First-principles data

At the PET-OMat-S (machine-learned potential) level, Cu₂CoSiS₄ (Pc, no. 7) (remark: not the ground state) shows a ΔEf of -0.41 eV per atom.

At the evGW0@r²SCAN level, Cu₂CdSiSTe₂Se (Cm, no. 8) (+1.2% shear strain between [100] and [010]) shows a theoretical direct gap Eg,dir of 0.995 eV.

According to HSE06, delafossite CuInO₂ (R3̄m, no. 166) (+2.4% shear strain between [11-20] and [1-100]) has a mean NN distance of 1.921 Å, a shortest bond length from O to its first coordination sphere of 1.838 Å and a distance from O to its farthest first-shell neighbor of 1.838 Å.

According to r²SCAN+D3(BJ)-ATM, K₂OsO₂Cl₄ (I4/mmm, no. 139) has a volume per atom of 22.9 Å³/atom. As measured, it has a volume of 23.76 Å³/atom (diffraction).

According to PBEsol, LaVO₄ (I4₁/a, no. 88) has a ΔEf of -3.06 eV per atom.

According to r²SCAN, CaAg2Sn (Fm-3m) has a theoretical bandgap of 0.00 eV.

At the r²SCAN level, Ti₃Pt₃Sn₂Si (P3m1, no. 156) shows a lowest optical phonon frequency at Γ (imaginary shown as negative) of 68.43 cm-1, a directionally averaged lattice thermal conductivity κL at room temperature of 12.73 W/mK, a lattice thermal conductivity perpendicular to the c axis at room temperature of 13.44 W/mK, a κL along the c axis at room temperature of 11.32 W/mK and an orientation-averaged phonon thermal conductivity at room temperature for isotopically pure material of 12.94 W/mK.

At the PBEsol level, Bi₂O₂Se (I4/mmm, no. 139) (+0.5% uniaxial strain along [001]) shows a volume per atom of 18.3 Å³/atom. In the lab, unstrained Bi2O2Se (I4/mmm) shows a volume of 18.49 Å³/atom (diffraction).

According to PBEsol, AlSnGe₂C₃N (Pm, no. 6) has a theoretical bandgap of 1.18 eV.

At the LDA level, ScIn₂AlN₄ (P2/m, no. 10) shows a theoretical bandgap of 1.07 eV.

According to r²SCAN, Sc₃BiSbTe (C2/c, no. 15) has a mean separation ⟨d⟩ between antimony and its 6 closest neighbors of 2.926 Å and a mean separation ⟨d⟩ between bismuth and its 6 closest neighbors of 2.975 Å.

At the HSE06 level, Tl₂Ga₂AlN₅ (R3m, no. 160) shows a ΔEf of 0.04 eV per atom.

At the HSE06+D3 level, HfZrS4 (P2/m) (-3% uniaxial strain along [010]) shows a distance from Zr to its farthest first-shell neighbor of 2.564 Å and a strain averaged over the two transverse directions of 0.571 %.

At the MACE-MPA-0+D3(BJ) (machine-learned potential) level, ScHfTaO6 (P42nm) shows a lowest optical phonon frequency at Γ (imaginary shown as negative) of 66.63 cm-1.

According to LDA, Na₂SrSbF (P4/mmm, no. 123) has a harmonic mean of the directional hole effective masses of 0.244 m₀, a G_VRH of 30.85 GPa, a Young's modulus (Voigt–Reuss–Hill average) of 74.35 GPa, an elastic stiffness constant C11 of 85.48 GPa and an elastic stiffness constant C12 of 25.70 GPa.

At the r²SCAN level, K2Al2P2S (C2/m) shows a harmonic mean of the directional hole effective masses of 0.569 m₀.